Simulation summary

Q: What does r2SCAN+rVV10, harmonic give for HgGaSbTe in R3m?
A: The lowest phonon among the waves that double the cell (negative if imaginary) by r2SCAN is 11 cm⁻¹, the highest phonon at Γ without the LO shift by r2SCAN is 212 cm⁻¹, the lowest optical phonon at Γ (negative if imaginary) by r2SCAN is 24 cm⁻¹, the mean phonon frequency by r2SCAN is 114 cm⁻¹, the zero-point energy by r2SCAN is 21.2 meV per atom and the ratio of the lowest phonon gap's upper edge to its lower (1 if there is no gap) by r2SCAN is 1.05.

Q: What does r2SCAN+rVV10, harmonic give for La5Sb4Te in No. 71?
A: The lowest phonon among the waves that double the cell (negative if imaginary) by r2SCAN is 25 cm⁻¹, the highest phonon at Γ without the LO shift by r2SCAN is 141 cm⁻¹, the lowest optical phonon at Γ (negative if imaginary) by r2SCAN is 46 cm⁻¹, the mean phonon frequency by r2SCAN is 105 cm⁻¹, the zero-point energy by r2SCAN is 19.5 meV per atom and the ratio of the lowest phonon gap's upper edge to its lower (1 if there is no gap) by r2SCAN is 1.

Task: estimate the r2SCAN+rVV10, harmonic result for Zn2Ba3As4 in No. 12.
Answer: lowest phonon among the waves that double the cell (negative if imaginary) by r2SCAN 39 cm⁻¹, highest phonon at Γ without the LO shift by r2SCAN 244 cm⁻¹, lowest optical phonon at Γ (negative if imaginary) by r2SCAN 60 cm⁻¹, mean phonon frequency by r2SCAN 118 cm⁻¹, zero-point energy by r2SCAN 22.0 meV per atom and ratio of the lowest phonon gap's upper edge to its lower (1 if there is no gap) by r2SCAN 1.23

Q: What does r2SCAN+rVV10, harmonic give for PtSrAs in No. 194?
A: The lowest phonon among the waves that double the cell (negative if imaginary) by r2SCAN is 35 cm⁻¹, the highest phonon at Γ without the LO shift by r2SCAN is 214 cm⁻¹, the lowest optical phonon at Γ (negative if imaginary) by r2SCAN is 54 cm⁻¹, the mean phonon frequency by r2SCAN is 117 cm⁻¹, the zero-point energy by r2SCAN is 21.7 meV per atom and the ratio of the lowest phonon gap's upper edge to its lower by r2SCAN with dispersion forces (1 if there is no gap) is 1.44.

Task: estimate the r2SCAN+rVV10, harmonic result for TeSe3O in No. 1.
Answer: lowest phonon among the waves that double the cell (negative if imaginary) by r2SCAN 3 cm⁻¹, highest phonon at Γ without the LO shift by r2SCAN 641 cm⁻¹, lowest optical phonon at Γ (negative if imaginary) by r2SCAN 39 cm⁻¹, mean phonon frequency by r2SCAN 183 cm⁻¹, zero-point energy by r2SCAN 34.1 meV per atom and ratio of the lowest phonon gap's upper edge to its lower (1 if there is no gap) by r2SCAN 1.03

Task: estimate the r2SCAN+rVV10, harmonic result for Al4Sb3As in No. 215.
Answer: lowest phonon among the waves that double the cell (negative if imaginary) by r2SCAN 54 cm⁻¹, highest phonon at Γ without the LO shift by r2SCAN 360 cm⁻¹, lowest optical phonon at Γ (negative if imaginary) by r2SCAN 73 cm⁻¹, mean phonon frequency by r2SCAN 208 cm⁻¹, zero-point energy by r2SCAN 38.7 meV per atom and ratio of the lowest phonon gap's upper edge to its lower (1 if there is no gap) by r2SCAN 1.72

Task: estimate the r2SCAN+rVV10, harmonic result for gamma-SeO2.
Answer: lowest phonon among the waves that double the cell (negative if imaginary) by r2SCAN 17 cm⁻¹, highest phonon at Γ without the LO shift by r2SCAN 934 cm⁻¹, lowest optical phonon at Γ (negative if imaginary) by r2SCAN 32 cm⁻¹, mean phonon frequency by r2SCAN 363 cm⁻¹, zero-point energy by r2SCAN 67.4 meV per atom and ratio of the lowest phonon gap's upper edge to its lower (1 if there is no gap) by r2SCAN 1.38

Q: What does r2SCAN+rVV10, harmonic give for Al5Sb3Te3 in No. 25?
A: The lowest phonon among the waves that double the cell (negative if imaginary) by r2SCAN is 17 cm⁻¹, the highest phonon at Γ without the LO shift by r2SCAN is 362 cm⁻¹, the lowest optical phonon at Γ (negative if imaginary) by r2SCAN is 37 cm⁻¹, the mean phonon frequency by r2SCAN is 187 cm⁻¹, the zero-point energy by r2SCAN is 34.7 meV per atom and the ratio of the lowest phonon gap's upper edge to its lower (1 if there is no gap) by r2SCAN is 1.57.

Task: estimate the r2SCAN+rVV10, harmonic result for mitrofanovite Pt3Te4.
Answer: lowest phonon among the waves that double the cell (negative if imaginary) by r2SCAN 21 cm⁻¹, highest phonon at Γ without the LO shift by r2SCAN 178 cm⁻¹, lowest optical phonon at Γ (negative if imaginary) by r2SCAN 30 cm⁻¹, mean phonon frequency by r2SCAN 126 cm⁻¹, zero-point energy by r2SCAN 23.4 meV per atom and ratio of the lowest phonon gap's upper edge to its lower (1 if there is no gap) by r2SCAN 1
Measurements on Pt3Te4 (R-3m) find a highest zone-centre phonon of 187.2 cm⁻¹ (film, Raman).

Q: What does r2SCAN+rVV10, harmonic give for chalcopyrite GaAgTe2?
A: The lowest phonon among the waves that double the cell (negative if imaginary) by r2SCAN is 26 cm⁻¹, the highest phonon at Γ without the LO shift by r2SCAN is 205 cm⁻¹, the lowest optical phonon at Γ (negative if imaginary) by r2SCAN is 28 cm⁻¹, the mean phonon frequency by r2SCAN is 117 cm⁻¹, the zero-point energy by r2SCAN is 21.7 meV per atom and the ratio of the lowest phonon gap's upper edge to its lower (1 if there is no gap) by r2SCAN is 1.31.

Task: estimate the r2SCAN+rVV10, harmonic result for SnY2Se in No. 141.
Answer: lowest phonon among the waves that double the cell (negative if imaginary) by r2SCAN 47 cm⁻¹, highest phonon at Γ without the LO shift by r2SCAN 195 cm⁻¹, lowest optical phonon at Γ (negative if imaginary) by r2SCAN 68 cm⁻¹, mean phonon frequency by r2SCAN 133 cm⁻¹, zero-point energy by r2SCAN 24.7 meV per atom and ratio of the lowest phonon gap's upper edge to its lower (1 if there is no gap) by r2SCAN 1

Q: What does r2SCAN+rVV10, harmonic give for Sb3TeSe3 in No. 217?
A: The lowest phonon among the waves that double the cell (negative if imaginary) by r2SCAN is 20 cm⁻¹, the highest phonon at Γ without the LO shift by r2SCAN is 161 cm⁻¹, the lowest optical phonon at Γ (negative if imaginary) by r2SCAN is 32 cm⁻¹, the mean phonon frequency by r2SCAN is 94 cm⁻¹, the zero-point energy by r2SCAN is 17.5 meV per atom and the ratio of the lowest phonon gap's upper edge to its lower (1 if there is no gap) by r2SCAN is 1.